{"compound": "orthorhombic ThS2", "space_group": "#62", "system": "lattice parameters set to ThSe2 values", "method": "DFT-r2SCAN", "remark": "without LO-TO splitting", "highest zone-center phonon [cm-1]": 298}
{"compound": "LiAlPCl", "space_group": "R3m", "system": "on the lattice of LiAlPBr", "method": "DFT (LDA)", "mean distance to the nearest neighbour [Å]": 2.327, "mean distance from the Cl site to its 4 nearest neighbours [Å]": 2.625}
{"compound": "trigonal La2O3", "space_group": "#164", "system": "lattice parameters set to Y2O3 values", "method": "DFT-PBE", "lowest optical phonon at the zone centre (negative if imaginary) [cm⁻¹]": 124.2, "mean electronic relative permittivity": 5.014}
{"compound": "trigonal Al3B3N5P", "space_group": "#156", "method": "rev-vdW-DF2", "volume [Å³/atom]": 13.3}
{"compound": "rhombohedral BaHfSbBi", "space_group": "#160", "method": "DFT-PBE", "lattice constant a [Å]": 4.412, "lattice constant c [Å]": 23.89, "density [g/cm³]": 7.998, "mean distance to the nearest neighbour [Å]": 3.111}
{"compound": "LaPbAlTiO6", "space_group": "F-43m", "method": "DFT-r2SCAN", "theoretical band gap [eV]": 2.91}
{"compound": "cubic Fe3AlB", "space_group": "#221", "method": "DFT-PBEsol", "magnetic moment [μB/atom]": 0.81}
{"compound": "wurtzite GaN", "space_group": "#186", "system": "+3% biaxial strain parallel to (0001)", "method": "DFT (LDA)", "volume [Å³/atom]": 11.7, "expt.": "unstrained GaN (P63mc): volume = 11.52 Å³/atom (diffraction)"}
{"compound": "orthorhombic K4CoSb2", "space_group": "#20", "method": "DFT-PBE", "lattice constant a [Å]": 5.927, "lattice constant b [Å]": 10.79, "lattice constant c [Å]": 17.18}
{"compound": "tetragonal Fe4Co3Ni", "space_group": "#123", "method": "DFT (LDA)", "magnetic moment [μB/atom]": 2.06}
{"compound": "orthorhombic ordered Sc0.75Al0.25N", "space_group": "#65", "system": "under biaxial strain of +1.6% in the (001) plane, other dimensions fixed", "method": "RPBE", "energy relative to the unstrained cell [meV/atom]": 8.443, "mean in-plane stress, positive in tension [GPa]": 7.319}
{"compound": "wurtzite Si0.5Ge0.5", "method": "optB88-vdW", "volume [Å³/atom]": 22.2}
{"compound": "tetragonal Mo2CuAl", "space_group": "#123", "method": "DFT-PBEsol", "density of states within about 0.2 eV of the Fermi level [states/eV per atom]": 0.501, "mean Fermi velocity [10⁵ m/s]": 5.533}
{"compound": "orthorhombic RuIr2NbO8", "space_group": "#65", "method": "DFT-r2SCAN", "remark": "doubtful: it includes the strain energy of another functional's geometry", "formation energy [eV/atom]": -1.53}
{"compound": "MnSO4", "space_group": "Cmcm", "system": "-0.75% biaxial strain in the (100) plane", "method": "DFT (LDA)", "electron effective mass [m_e]": 1.81}
{"compound": "tetragonal Rb2PbSnI6", "space_group": "#123", "system": "lattice parameters set to Cs2PbSnI6 values", "method": "HSE06@PBE", "theoretical band gap [eV]": 1.33}